Simulation summary

| compound | space group | case | method | remark | V/N [Å³ per atom] | measured |
|---|---|---|---|---|---|---|
| C (carbon) | R-3m | - | r²SCAN+rVV10 | - | 8.9 | C (Fd-3m): volume = 5.67 Å³/atom (293 K, diffraction) |
| D1a MoNi4 | - | - | DFT-PBEsol | - | 11.2 | volume = 11.66 Å³/atom (diffraction) |
| S2SeTeZn4 | I-4 | biaxially strained by +1% in the (100) plane | Stillinger-Weber (force field) | - | 23.0 | - |
| Co2NiP6Si3 | C2 | biaxially strained by +2.4% in the (010) plane | SevenNet-0 (machine-learned potential) | doubtful: it relaxed to a cell whose proportions differ from the given one's by over 8% | 16.4 | - |
| FeMn2Sn | F-43m | - | PET-OMat-S (machine-learned potential) | - | 13.5 | - |
| Ba2BiInS5 | Cmc2_1 | - | SG4 | - | 26.3 | volume = 27.36 Å³/atom (293 K, diffraction) |
| Ba2OsH6 | Fm-3m | - | MS1 | - | 14.5 | - |
| CdHfN2 | P3m1 | - | r²SCAN+rVV10 | - | 13.5 | - |
| Ga2InN2As | P3m1 | - | PET-MAD-S 1.6 (machine-learned potential) | - | 16.2 | - |
| C3Si2Ti | P3m1 | biaxially strained by +0.5% in the (10-10) plane | PET-OMAD-S+D3(BJ) (machine-learned potential) | - | 11.1 | - |
| Al3GaP2Sb2 | P-4m2 | uniaxial [001] strain of +2% | r²SCAN+D4+SOC | - | 24.4 | - |
| CuAu-ordered GaInP2 | - | uniaxial [001] strain of -0.5% | DFT-r2SCAN | - | 22.8 | - |
| SmIr2Si2 | I4/mmm | - | MACE-MPA-0 (machine-learned potential) | - | 17.0 | - |
| Sn2HfGeAs4 | Cm | - | PET-MAD-S 1.6 (machine-learned potential) | - | 29.5 | - |
| Cu2TlAlSe4 | I-4 | - | DFT-HSE06 | - | 23.8 | - |
| CaSe2Zn | R-3m | - | r²SCAN+D3(BJ) | - | 21.9 | - |
| ferroelectric lithium tantalate | R3c | biaxially strained by -0.8% in the (10-10) plane | PET-MAD-S 1.6 (machine-learned potential) | - | 10.4 | unstrained LiTaO3 (R3c): volume = 10.56 Å³/atom (diffraction) |
| In2GaBP4 | Pmm2 | - | DFT-PBEsol | - | 20.0 | - |
| AuS (gold monosulfide) | C2/m | - | HSE06+D3 | - | 22.6 | - |
| Au2F6Ti | P-31m | - | AM05 | - | 14.3 | - |
| BaAl2O4 (barium aluminate) | Ama2 | - | rigid-ion Morse (force field) | - | 14.5 | BaAl2O4 (P6322): volume = 14.88 Å³/atom (diffraction) |
| FeMn2Ni9 | P-3m1 | - | DFT-r2SCAN | - | 11.1 | - |
| SSn2Te2 | C2/m | - | DFT (LDA) | - | 27.2 | - |
| InS (indium monosulfide) | P6_3/mmc | - | r²SCAN+D3(BJ) | - | 26.4 | InS (Pnnm): volume = 23.29 Å³/atom (diffraction) |